Computed values

crystal, space group, system, experiment, functional, result
Ba2FePtO6, Fm-3m, -, -, PBEsol+SOC, calculated bandgap 0.00 eV
ScNi6Bi intermetallic, P4/mmm, -, -, DFT-r2SCAN, volumetric mass density 9.694 g/cc; average nearest-neighbor distance ⟨dNN⟩ 2.585 Å; unit-cell edge length a 5.256 Å; lattice parameter c 3.758 Å; Ni-site bond length averaged over the 12 nearest neighbours 2.638 Å
Sc2LiGa2 intermetallic, P4/mbm, -, -, HISS, lowest Γ-point phonon frequency excluding acoustic modes (imaginary reported as negative) 83.10 cm⁻¹
YPdAl5 intermetallic, P4/mmm, +1% uniaxial strain along [100], -, r2SCAN+D3(BJ)-ATM, calculated bandgap 0.00 eV
VPt2S4Te2, C2/m, -, -, r2SCAN+D3(BJ), E_f -0.50 eV atom⁻¹
Ti4N3O, Cmmm, -, -, MGGAC, electronic density of states near the Fermi level (within about 0.2 eV) 0.382 states/eV per atom
AuNiS2, P2/c, -, -, DFT-PBEsol, volume 16.4 A^3/atom
AgAlClBr3, P1, -, -, DFT-PBEsol, E_f -1.05 eV atom⁻¹
Mg2Ta2O7, C2/m, -1% uniaxial strain along [100], -, PET-MAD-S 1.6 (machine-learned potential), volume 13.6 A^3/atom
C14H24Si2, C2/m, -, "volume 10.27 Å³/atom (173 K, diffraction)", r2SCAN+D3(BJ)-ATM+SOC, volume 9.6 A^3/atom
Mo3Mn5 intermetallic, P4/mmm, -, -, DFT (LDA), magnetic moment 0.52 μB/atom
HfPd2In intermetallic, P4/mmm, "+1.6% biaxial strain in the (001) plane, other dimensions held", -, DFT-r2SCAN, electronic density of states near the Fermi level (within about 0.2 eV) 0.480 states/eV per atom; Fermi-surface average of vF 4.203 10⁵ m/s; strain-induced change in total energy 8.578 meV atom⁻¹; mean in-plane stress σ∥ (positive = tensile) 4.510 GPa
Sr2RhPt3Si4, P-4m2, -, -, DFT-r2SCAN, volume 18.0 A^3/atom
Ti2ZnGa3 intermetallic, Cmmm, -0.5% uniaxial strain along [100], -, DFT-r2SCAN, volume 15.1 A^3/atom
hafnium zirconium oxide (Hf2ZrO), Cc, -, -, DFT-PBEsol, volume 17.0 A^3/atom
La2HoO4Cl, P4/mmm, -, -, DFT-r2SCAN, volume 18.2 A^3/atom